Simulation summary

crystal; space group; case; method; remark; result; measured
hexagonal Nb12Mn12Ge3Si5B4; #174; -; r2SCAN meta-GGA; -; formation energy from the elements -0.5 eV atom⁻¹; -
Ni13Pt2; P-1; -; r2SCAN meta-GGA; -; formation energy from the elements 0.0 eV atom⁻¹; -
cubic Co2RhSi; #216; -; r2SCAN meta-GGA; -; "maximum magnetic moment on an individual atom 1.77 μB; magnetization 0.83 T; unsigned degree of spin polarisation at EF 43 %"; -
CuVO3; R3c; -; r2SCAN+U+rVV10; -; bulk modulus B 150 GPa; -
Ni2GaAlS5; Pmma; -; r2SCAN+rVV10; -; total magnetic moment per atom 0.0 μB/atom; -
cubic TiFeCoSi; #225; -; r2SCAN meta-GGA; the magnetic order is undecided; "maximum magnetic moment on an individual atom 1.06 μB; magnetization 0.00 T; unsigned degree of spin polarisation at EF 0.00 %; energetic preference for ferromagnetism over the lowest-lying alternative ordering 0.0 meV per magnetic atom"; TiFeCoSi (F-43m): saturation moment per atom 0.3108 μB (magnetometry)
orthorhombic MnGaB; #59; -; r2SCAN meta-GGA; -; formation energy from the elements -0.3 eV atom⁻¹; -
monoclinic LaBi2ScO6; #4; -; r2SCAN+rVV10; -; total magnetic moment per atom 0.0 μB/atom; -
WReCN; P63/mmc; -; r2SCAN meta-GGA; -; calculated electronic band gap 0.0 eV; -
trigonal Hg3Cd2Te5; #156; -; r2SCAN+rVV10; -; "ρ_calc 7.01 g/cm³; energy relative to competing phases 0 meV atom⁻¹; cohesive energy (E_coh) 2.04 eV atom⁻¹; electronic density of states at the Fermi level N(EF) 0.00 per eV per atom"; -
NaTlBr4; P212121; (100) surface; r2SCAN+rVV10; -; ionization potential 7.3 eV; -
cubic lithium hydride; #216; (210) face; r2SCAN meta-GGA; -; surface energy σ 0.7 J m⁻²; -
triclinic Rb8Sr6Lu6SnTe7O42; #2; -; r2SCAN meta-GGA; -; formation energy from the elements -2.4 eV atom⁻¹; -
orthorhombic CrSi3; #51; -; r2SCAN meta-GGA; the magnetic order is undecided; total magnetic moment per atom 0.0 μB/atom; -
cubic Ba2AlIO6; #225; -; r2SCAN meta-GGA; -; formation energy from the elements -2.2 eV atom⁻¹; -
trigonal Cu3Fe3Sc5CrO15; #157; -; r2SCAN+U; -; "shear modulus 52 GPa; Young's modulus 142 GPa"; -
cubic Ti4Mn3Fe; #229; (110) face; r2SCAN meta-GGA; -; surface energy σ 2.0 J m⁻²; -
tetragonal CaFeN; #131; -; DFT (PBEsol); -; bulk modulus B 102 GPa; -
monoclinic SrLa2CoO6; #10; -; r2SCAN+U; -; average volume per atom 15 Å³/atom; -
monoclinic MgSc2TaS6; #12; -; r2SCAN+rVV10; -; average volume per atom 20 Å³/atom; -
cubic Co2CrGe; #225; (331) face; r2SCAN+rVV10; -; surface energy σ 2.7 J m⁻²; -
tetragonal AgHg2InTe4; #121; (110) face; r2SCAN+rVV10; -; surface energy σ 0.3 J m⁻²; -
monoclinic Y2MoO5(O2); #9; -; r2SCAN+rVV10; -; calculated smallest valence-to-conduction band separation at the same k-point 2.36 eV; -
trigonal HfInBiSe; #164; -; r2SCAN+rVV10; -; formation energy from the elements -0.4 eV atom⁻¹; -
monoclinic Y5Mo2O12; #12; -; r2SCAN+rVV10; -; bulk modulus B 175 GPa; -
tetragonal WFe3Pd4; #139; -; r2SCAN meta-GGA; -; bulk modulus B 196 GPa; -
trigonal La2WO5(O2); #143; -; r2SCAN+rVV10; -; calculated smallest valence-to-conduction band separation at the same k-point 3.14 eV; -
monoclinic NbMoO2; #6; -; r2SCAN meta-GGA; -; "ρ_calc 7.03 g/cm³; energy relative to competing phases 252 meV atom⁻¹; cohesive energy (E_coh) 6.28 eV atom⁻¹; electronic density of states at the Fermi level N(EF) 0.45 per eV per atom"; -
Fe3N3H2; P-1; -; r2SCAN meta-GGA; -; "ρ_calc 4.18 g/cm³; cohesive energy (E_coh) 4.13 eV atom⁻¹"; -
orthorhombic ZnNi2GeO5; #63; -; r2SCAN+U; -; total magnetic moment per atom 0.1 μB/atom; -
monoclinic strontium mononitride; #12; -; r2SCAN meta-GGA; -; average volume per atom 21 Å³/atom; -
Ag3Cl2F; I4/mmm; -; r2SCAN meta-GGA; -; bulk modulus B 51 GPa; -